Formula, Symmetry, System, Method, Remark, Volume [Å³ per atom], observed
monoclinic Cd1 Ga4, C2/m, -, r²SCAN, doubtful: it relaxed to a cell whose proportions differ from the given one's by over 8%, 20.3, -
tetragonal Ag1 Hf1 Sc2, P4/mmm, -, PET-OMat-S (machine-learned potential), -, 21.7, -
Ta5Co, C2/m, -, GGA-PBEsol, -, 16.4, -
cubic As4 S8 Si1, F-43m, external pressure of 2 GPa, r2SCAN+D4, -, 21.0, -
monoclinic La2 Na1 O6 Ru1, C2/m, -, HSEsol, not the ground state, 12.8, La2 Na1 O6 Ru1 (P21/c): volume = 13.24 Å³/atom (diffraction)
orthorhombic Ir2 La1 Ta2, Fmmm, -, r²SCAN, -, 21.3, -
cubic antiperovskite Ca3GeO, Pm-3m, +1.5% uniaxial strain parallel to [001], LDA, -, 19.9, unstrained Ca3GeO (Pm-3m): volume = 21.14 Å³/atom (diffraction)
AlB2-type VB2, -, -, rMS-RPBEl, -, 7.9, volume = 7.82 Å³/atom (diffraction)
tetragonal C2 N2 Nb1 Ti3, I4/mmm, -, r2SCAN+D3(BJ), -, 10.0, -
tetragonal C1 O5 Zr6, P4/mmm, -, GGA-PBEsol, -, 12.6, -
TaCu3, Pm-3m, -, HSE12, -, 13.9, -
orthorhombic Au1 In1 Sn1, Ima2, -, HSE, -, 22.8, -
orthorhombic ordered Sn0.5Ge0.5O2, Cmmm, -, r²SCAN, -, 10.7, -
orthorhombic Ce1 Co1 Si2, Cmcm, -, PET-OMat-S (machine-learned potential), -, 16.8, -
B19 TiPd, -, +2.4% (100) biaxial strain, LDA, -, 15.0, unstrained TiPd (Pm-3m): volume = 16.08 Å³/atom (diffraction)
monoclinic Hf1 S3 Se1 Zr1, Pm, +2% uniaxial strain parallel to [001], LDA, -, 21.8, -
AgSc2AsSe2, I-4m2, +2% uniaxial strain along [100], optB88-vdW, -, 28.2, -
Mg3Pt2ZnSi2, P3m1, -, rVV10, -, 17.0, -
coloradoite (HgTe), -, -, HSE, -, 35.4, volume = 34.01 Å³/atom (diffraction)
triclinic As1 P1 Sc2 Se6 Te2, P1, -, GGA-PBEsol, -, 27.0, -
orthorhombic Ba1 In2 Se2 Te2, Cccm, -, r2SCAN+D3(BJ)-ATM, -, 35.0, -
orthorhombic ordered Ta1.5Nb1.5Pt, Pmm2, -, GGA-PBEsol, -, 16.9, -
chalcopyrite AgGaS2, -, -0.75% uniaxial strain parallel to [001], PET-MAD-S 1.6 (machine-learned potential), -, 21.5, unstrained AgGaS2 (I-42d): volume = 21.30 Å³/atom (diffraction)
tetragonal H, I4/mmm, external pressure of 1 GPa, r2SCAN+D3(BJ), doubtful: two programs disagree under rVV10, 8.6, -
tetragonal Cu1 P1 S3, P4_2/mnm, -, MACE-MPA-0 (machine-learned potential), -, 21.8, -
rhombohedral Mg2 O8 Sb2 Sr1, R-3, -, r2SCAN+D3(BJ), -, 13.0, -
monoclinic As1 Ga1 In3 P3, Cm, +2.4% (001) biaxial strain, HSE, -, 25.6, -
hexagonal Cu2 Ge1 La2 Sn1, P-6m2, -, GGA-PBEsol, -, 22.7, -
Cu2Ge, Fm-3m, -, LDA, -, 14.1, -
cubic Co2 Ga1 Ge1, Fm-3m, -, TM, -, 11.7, -
tetragonal Au4 Ca1 Zn3, P4/mmm, -, BEEF-vdW, -, 18.8, -
monoclinic ordered GaP0.5As0.5, Cm, -, GGA-PBEsol, -, 21.3, -